We ran r2SCAN meta-GGA on CaIn2 (P63/mmc) (+3% biaxial strain in the (11-20) plane) and found that its atomic volume is 28.3 Å³ per atom. We ran MS-PBEl on Ti₄GaSn (#187) (+0.5% biaxial strain in the (0001) plane) and found that its atomic volume is 17.3 Å³ per atom. We ran DFT (PBEsol) on ordered Zr₀.₅Ti₀.₅O₂ (#109) (at 9 GPa) and found that its atomic volume is 11.1 Å³ per atom. We ran DFT (PBEsol) on Ti₅Ru₆ (#71) (-1% biaxial strain in the (100) plane) and found that its atomic volume is 14.6 Å³ per atom. We ran DFT (PBEsol) on Zr2AgNi3In2 (P-4m2) (+1.5% uniaxial strain along [001]) and found that its atomic volume is 16.1 Å³ per atom. When Sr₂Pd₄ZnGe₃ (#115) is calculated with OFR2, the atomic volume is 19.3 Å³ per atom. When CoAl₂SeO₈ (#65) is calculated with SevenNet-l3i5 (machine-learned potential), the atomic volume is 9.5 Å³ per atom. When La6Cr6P17 (Fmm2) is calculated with DFT (PBE), the atomic volume is 19.8 Å³ per atom. When C₄H₁₂F₄O₂Se₂Sn₂ (#2) (-1.2% uniaxial strain along [100]) is calculated with HSE06+D3, the atomic volume is 12.2 Å³ per atom. We ran r2SCAN meta-GGA on ZnAl2O4 spinel (Fd-3m) (-0.5% uniaxial strain along [110]) and found that its atomic volume is 9.4 Å³ per atom. As measured, unstrained ZnAl2O4 (Fd-3m) has a volume of 9.44 Å³/atom (diffraction). We ran r2SCAN meta-GGA on SrIr₃Ga₂ (#191) and found that its atomic volume is 17.8 Å³ per atom. We ran HSE06 hybrid DFT on Mn3Fe2Ni (P3m1) and found that its atomic volume is 14.5 Å³ per atom. We ran DFT (PBEsol) on Ti₃Ru₂Ir (#139) (+1.2% biaxial strain in the (001) plane) and found that its atomic volume is 14.4 Å³ per atom. When GeSnTe2 (P4/mmm) is calculated with HSE06 hybrid DFT, the atomic volume is 29.3 Å³ per atom. We ran r2SCAN meta-GGA on Mg₂Ni₂Al (#71) and found that its atomic volume is 15.1 Å³ per atom. When AgCdPS₄ (#82) is calculated with HSE06 hybrid DFT, the atomic volume is 24.9 Å³ per atom. We ran rVV10 on C₆H₁₃ClN₂ (#36) (at 2 GPa) and found that its atomic volume is 7.3 Å³ per atom. Experiment gives C6H13ClN2 (Cmc21) at ambient pressure a volume of 8.37 Å³/atom (120 K, diffraction). We ran GFN1-xTB (tight binding) on Ti₃NiS₆ (#148) (+1.5% uniaxial strain along [1-100]) (remark: doubtful: it relaxed to a cell whose proportions differ from the given one's by over 8%) and found that its atomic volume is 17.2 Å³ per atom. Measurements on unstrained Ti3NiS6 (R-3) find a volume of 16.95 Å³/atom (diffraction). We ran DFT (PBEsol) on Ni₃In₂Bi (#191) and found that its atomic volume is 17.3 Å³ per atom. When RuAl₃Co₂ (#156) is calculated with PET-OMat-S (machine-learned potential), the atomic volume is 13.8 Å³ per atom. We ran PET-OMat-S (machine-learned potential) on V2RhPt (P4/mmm) and found that its atomic volume is 14.0 Å³ per atom. We ran rev-vdW-DF2 on Sb₂NaTe₄ (#156) and found that its atomic volume is 33.2 Å³ per atom. We ran HSE06 hybrid DFT on In₄Ga₃P₃As₄ (#160) and found that its atomic volume is 25.0 Å³ per atom. We ran HSE06 hybrid DFT on Cs₂Ag₂HfS₄ (#21) and found that its atomic volume is 30.0 Å³ per atom. We ran r2SCAN+rVV10 on TiIr (#123) and found that its atomic volume is 14.8 Å³ per atom. In experiments on it, the volume is 15.21 Å³/atom (diffraction). When SrAuAs (P-6m2) (+0.8% biaxial strain in the (0001) plane) is calculated with DFT (PBEsol), the atomic volume is 24.4 Å³ per atom. We ran AM05 on cubic perovskite SrTaO3 (Pm-3m) (+4.5% biaxial strain in the (110) plane) and found that its atomic volume is 13.7 Å³ per atom. We ran DFT (PBEsol) on ZnAl₂S₂TeSe (#1) and found that its atomic volume is 23.6 Å³ per atom. We ran r2SCAN meta-GGA on BaCaMnCoO5 (I4/mmm) and found that its atomic volume is 12.4 Å³ per atom. When Fr₂AsOF₅ (#107) is calculated with PET-MAD-S 1.6 (machine-learned potential), the atomic volume is 21.1 Å³ per atom. We ran MEAM (force field) on VPd₃ (#194) (-0.75% biaxial strain in the (0001) plane) and found that its atomic volume is 14.4 Å³ per atom. As measured, unstrained VPd3 (I4/mmm) has a volume of 14.34 Å³/atom (diffraction). We ran r2SCAN meta-GGA on Sc₄CoCu₃ (#123) (-1.2% biaxial strain in the (001) plane) and found that its atomic volume is 16.5 Å³ per atom.